[PBE+D3] ordered Sn0.5Ge0.25Si0.25 in #115: lowest optical phonon at the zone centre (negative if imaginary) = 57.59 cm⁻¹
[GGA-PBEsol] LaBi3O8 in Cm: formation energy = -1.54 eV/atom
[r²SCAN] CrTaN2 in #166: net magnetic moment = 0.48 μB/atom
[PBE+U] Ba2Y2Fe4O11 in #65: lattice constant a = 7.986 Å, lattice constant b = 15.53 Å, lattice constant c = 3.908 Å
[AM05] HfZrGe2O8 in #8: calculated band gap = 3.41 eV
[r²SCAN] Cs2LiVO4 in #36: calculated smallest direct gap = 4.542 eV
[GGA-PBEsol] Cs2S3 in #36: mean electron effective mass = 0.65 m_e
[GGA-PBE] TaNbN in Cm, +0.8% biaxial strain in the (001) plane: volume = 13.7 Å³/atom
[PET-OMat-S (machine-learned potential)] Nb2ZrN3 in I4/mmm: formation energy = -1.24 eV/atom
[PBE+D3(BJ)] NbW3S3Se5 in #6: shortest distance from Nb to its first shell of neighbours = 2.435 Å, longest distance from Nb to its first shell of neighbours = 2.582 Å
[GGA-PBEsol] AlAsO4 in P-421m: volume = 9.2 Å³/atom; vs experiment: AlAsO4 (P3121): volume 13.61 Å³/atom (173 K, diffraction)
[r²SCAN] monoclinic Na2CO3: hole mass (harmonic mean over directions) = 3.039 m_e
[GGA-PBE] Ti4Al2CN in #164, +2.25% equibiaxial strain in (0001), other strain components zero: density of states within about 0.2 eV of the Fermi level = 0.449 states/eV per atom, energy relative to the unstrained cell = 13.17 meV/atom, mean in-plane stress, positive in tension = 7.048 GPa
[GGA-PBE] PdNiAg2 in Pmmm, spins alternating (100) planes: density = 10.25 g/cm³, mean distance to the nearest neighbour = 2.737 Å
[rev-vdW-DF2] Li4AuCuSb2 in #160, biaxial ε_∥ = +1%, (0001) plane: calculated band gap = 0.00 eV
[GGA-PBEsol] Ru5Si3 in #193 (remark: doubtful: it includes the strain energy of another functional's geometry): formation energy = -0.43 eV/atom
[GGA-PBE] Al5InN6 in P31m, -3% biaxial strain in the (0001) plane (remark: without LO-TO splitting): highest zone-center phonon frequency = 786 cm-1
[PBE+D3(BJ)] wurtzite InAs in #186: volume = 28.9 Å³/atom; vs experiment: InAs (F-43m): volume 27.79 Å³/atom (diffraction)
[GGA-PBEsol] MgCaO2 in #166, biaxial ε_∥ = +2%, (11-20) plane: hole mass (harmonic mean over directions) = 0.887 m_e, energy relative to the unstrained cell = 7.292 meV/atom, mean in-plane stress, positive in tension = 5.244 GPa
[r²SCAN] ordered ZnS0.5Se0.5 in #31, biaxial ε_∥ = -0.8%, (010) plane: lattice constant a = 3.869 Å, lattice constant b = 6.809 Å, lattice constant c = 6.351 Å, density = 4.799 g/cm³, mean distance to the nearest neighbour = 2.356 Å, shortest distance from Zn to its first shell of neighbours = 2.330 Å
[GGA-PBE] MgLu2O4 in #139, 3 GPa (remark: doubtful; without LO-TO splitting): highest zone-center phonon frequency = 878 cm-1
[GGA-PBE] TiMo in #221: density of states at the Fermi level = 1.909 states/eV per atom, mean Fermi velocity = 4.093 10⁵ m/s, energy relative to the Cmmm structure = 46.48 meV/atom
[r²SCAN] R-Nb2O5 in C2/m: calculated band gap = 2.56 eV; vs experiment: Nb2O5 (phase not stated): band gap 3.4 eV (n-type)
[r2SCAN+D4] ordered Ga0.5Al0.5Sb in #160: calculated band gap = 0.72 eV